First-principles data

Crystal, Space group, Case, experiment, Theory, Result
orthorhombic Cu3Ni3Ti2, "Pmm2, #25", -, -, r2SCAN meta-GGA, ρ 8.01 g/cm³; energy relative to the most stable decomposition products 32 meV atom⁻¹; E_coh 4.64 eV atom⁻¹; DOS at the Fermi level 0.47 per eV per atom
tetragonal GaNiZn, "P4_2/mmc, #131", -, -, r2SCAN meta-GGA, average volume per atom 14.7 Å³ per atom
tetragonal Er2O2Te, "I4/mmm, #139", -, -, r2SCAN meta-GGA, ρ 8.88 g/cm³; energy relative to the most stable decomposition products -103 meV atom⁻¹
BaPd3Sn2, P6mm, (30-31) surface, -, r2SCAN meta-GGA, surface energy per unit area 0.76 J/m^2
tetragonal Co4Sc3Ta, "P4/mmm, #123", (104) surface, -, r2SCAN meta-GGA, electron work function 4.07 eV
tetragonal KPb4S5, "I4/m, #87", -, -, r2SCAN+rVV10, B0 51 GPa
Ba2MgReO6, Fm-3m, -, "saturation moment per atom 0.0307 μB (2 K, magnetometry at 7 T along the easy [110] axis)", r2SCAN meta-GGA, magnetic moment 0.10 μB/atom
orthorhombic Bi3Ca3Pt2, "Cmcm, #63", -, -, r2SCAN+rVV10, magnetic moment 0.00 μB/atom